{"compound": "RuNiAg2Al6", "space_group": "Amm2", "method": "r2SCAN", "cell length a [angstrom]": 4.492, "unit-cell parameter b [angstrom]": 4.479, "unit-cell edge length c [angstrom]": 14.45, "density [g/cm³]": 6.137, "mean nearest-neighbor separation [angstrom]": 2.573}
{"compound": "MoCo₄Al₅", "space_group": "P4/mmm, no. 123", "system": "(001) biaxial strain, ε∥ = +2.4%, ε⊥ = 0", "method": "HSE06", "average DOS within approximately ±0.2 eV of the Fermi level [states/eV per atom]": 0.304, "strain energy [meV atom⁻¹]": 19.63, "mean biaxial stress (tension positive) [GPa]": 10.41}
{"compound": "SrGa₂ (strontium digallide)", "space_group": "P6/mmm, no. 191", "system": "+3% strain applied along the [11̄00] axis", "method": "PBEsol+D3(BJ)", "remark": "doubtful", "strain energy [meV atom⁻¹]": 7.655}
{"compound": "Ag₂ZnGeSe₄", "space_group": "Pmn2₁, no. 31", "method": "HSE06", "density [g/cm³]": 5.532, "mean nearest-neighbor separation [angstrom]": 2.445, "cell length a [angstrom]": 7.929, "unit-cell parameter b [angstrom]": 7.411, "unit-cell edge length c [angstrom]": 6.841, "average distance from the Ag site to its 4 nearest neighbors [angstrom]": 2.660}
{"compound": "NiAs-type chromium monotelluride", "space_group": "P6₃/mmc, no. 194", "method": "PBEsol", "mL (most magnetic element) [Bohr magnetons]": 0.008}
{"compound": "Ti₂TaNbC₃", "space_group": "Cm, no. 8", "method": "PBEsol", "cell length a [angstrom]": 10.11, "unit-cell parameter b [angstrom]": 3.093, "unit-cell edge length c [angstrom]": 5.332, "density [g/cm³]": 8.195, "mean nearest-neighbor separation [angstrom]": 2.118, "β (conventional cell) [degrees]": 99.47}
{"compound": "TiSiGe", "space_group": "P2/c, no. 13", "system": "(010) in-plane biaxial strain of -3%", "method": "PET-OMAD-S (machine-learned potential)", "strain energy [meV atom⁻¹]": 23.71, "mean biaxial stress (tension positive) [GPa]": -9.260}
{"compound": "La₂Mo₂C₃", "space_group": "C2/m, no. 12", "system": "(100) in-plane biaxial strain of +1.5%", "method": "TM", "remark": "doubtful: the average over energy may be far from the value at the Fermi level itself, and can even change the other way", "average DOS within approximately ±0.2 eV of the Fermi level [states/eV per atom]": 0.407}
{"compound": "Sn2TeO5", "space_group": "P-421c", "method": "SevenNet-0 (machine-learned potential)", "G_VRH [GPa]": 11.12, "Hill-averaged Young's modulus [GPa]": 26.40, "C11 [GPa]": 21.06, "C12 [GPa]": 8.29, "C13 [GPa]": 7.26, "C33 [GPa]": 44.11}
{"compound": "VMnFeGa", "space_group": "F4̄3m, no. 216", "system": "+3.6% strain applied along the [111] axis", "method": "r2SCAN", "remark": "doubtful", "mean atomic volume [Å³/atom]": 13.6}
{"compound": "VSn₂", "space_group": "Fddd, no. 70", "method": "PBEsol", "mean atomic volume [Å³/atom]": 19.6, "measured": "volume = 20.24 Å³/atom (diffraction)"}
{"compound": "NaRhS₂", "space_group": "P3̄m1, no. 164", "method": "PBEsol", "CBM effective mass [m₀]": 0.36}
{"compound": "Ti6C", "space_group": "P-31m", "system": "on the lattice of Sc6C", "method": "HSE06", "average DOS within approximately ±0.2 eV of the Fermi level [states/eV per atom]": 0.387, "C11 [GPa]": 57.14, "C12 [GPa]": 6.43, "C13 [GPa]": -32.28, "C33 [GPa]": 7.71, "C44 [GPa]": 21.29}
{"compound": "PbPtN", "space_group": "P4₂/mmc, no. 131", "method": "LDA", "formation enthalpy [eV per atom]": 0.12}
{"compound": "CaPt₂GaPb", "space_group": "P4/nmm, no. 129", "system": "(001) in-plane biaxial strain of -2.4%", "method": "PET-MAD-S 1.6 (machine-learned potential)", "strain energy [meV atom⁻¹]": 4.190, "mean biaxial stress (tension positive) [GPa]": -1.519}
{"compound": "LiAgBa2Te2F2", "space_group": "P-4m2", "method": "PBEsol", "elastic-constant Debye temperature TD [K]": 224.7}
{"compound": "MnFe₅CoGe", "space_group": "P2/m, no. 10", "system": "(100) in-plane biaxial strain of +1%", "method": "HISS", "computed bandgap [eV]": 0.00}
{"compound": "Mg₂SnSiN₄", "space_group": "I4̄, no. 82", "system": "+2% strain applied along the [001] axis", "method": "PBEsol", "low-frequency dielectric constant": 9.4}
{"compound": "ZrB (zirconium monoboride)", "space_group": "Pnma, no. 62", "method": "r2SCAN+SOC", "average DOS within approximately ±0.2 eV of the Fermi level [states/eV per atom]": 0.574}
{"compound": "La₂Pd₃ZnSb₄", "space_group": "P4̄m2, no. 115", "method": "MACE-MPA-0 (machine-learned potential)", "min. optical phonon freq. at Γ (imag. as negative) [cm^-1]": -51.86}
{"compound": "TaAg₈", "space_group": "I4/mmm, no. 139", "method": "PET-OMat-S (machine-learned potential)", "mean atomic volume [Å³/atom]": 17.8}
{"compound": "C24H12Br6", "space_group": "P-1", "method": "rVV10", "formation enthalpy [eV per atom]": 0.01}
{"compound": "hexagonal La2O3", "space_group": "P-3m1", "system": "-2% biaxial strain in the (11-20) plane", "method": "PBE0@PBE", "computed bandgap [eV]": 6.32, "measured": "unstrained La2O3 (P-3m1): band gap = 6.0 eV (indirect, approximate)"}
{"compound": "Ba₂GeF₈", "space_group": "C2/m, no. 12", "method": "HSE06", "computed bandgap [eV]": 7.44}